According to GW (G₀W₀@HSE06), monoclinic HfAl₂F₈ [C2/m] ((010) plane strained biaxially by +2%) has a computed minimum direct energy gap of 6.738 eV.
At the r2SCAN+D3(BJ) level, monoclinic C₄OS₅ [Pc] (at 4 GPa) shows a cell volume per atom of 15 Å^3/atom. In the lab, C4OS5 (Pc) at ambient pressure shows a volume of 18.66 Å³/atom (294 K, diffraction).
At the DFT-PBEsol level, hexagonal Ta₂RuC [P6₃/mmc] (at 15 GPa) shows a cell volume per atom of 13 Å^3/atom.
At the DFT-r2SCAN level, MgAgCl3 [R-3] shows an E_f of -1.5 eV atom⁻¹.
According to r2SCAN+D3(BJ), SnGeSSe3 [P3m1] has a cell volume per atom of 24 Å^3/atom.
According to DFT-HSE06, rhombohedral NaBi₂TaO₆ [R3] (R3 configuration, 29% heteroatomic pairs) has a relative energy vs. the R3 ordering with 100% heteroatomic pairs of 43.35 meV/atom.
According to DFT-PBEsol, tetragonal MoCo₂Al₃ [P4/mmm] has an electronic DOS in a window of about ±0.2 eV centered on the Fermi energy of 0.603 states/eV per atom.
According to HSE03, Ti2Zr2S7Se [P3m1] (on the lattice of Hf2Zr2S7Se) has a strong-absorption onset (α = 10 μm⁻¹) of 1.862 eV, a R at 589 nm of 35.74 %, an index of refraction at 589 nm of 3.759, an extinction coefficient κ (λ = 589 nm) of 0.866, an index of refraction at 193 nm of 1.840 and an extinction coefficient κ (λ = 193 nm) of 1.785.
At the HSE06+D3(BJ) level, monoclinic In₄S₂Se₃Te [Pm] (at 4.5 GPa) shows a computed minimum direct energy gap of 0.647 eV and a median optical transition energy of 4.747 eV.
According to SevenNet-0 (machine-learned potential), monoclinic Li₃TaNb₂Co₃Al₃ [Cc] has a bulk modulus B0 of 138 GPa.
At the DFT-r2SCAN level, CsHI2 [I4/mcm] (-1.5% uniaxial strain along [100]) shows a cell volume per atom of 43 Å^3/atom.
According to rev-vdW-DF2, hexagonal Te₂Se [P6₃mc] (-1.5% [0001] uniaxial strain) (remark: doubtful: the gap is so narrow that the bands may be inverted) has a harmonic average of the effective mass of holes over crystal directions of 0.209 m_e.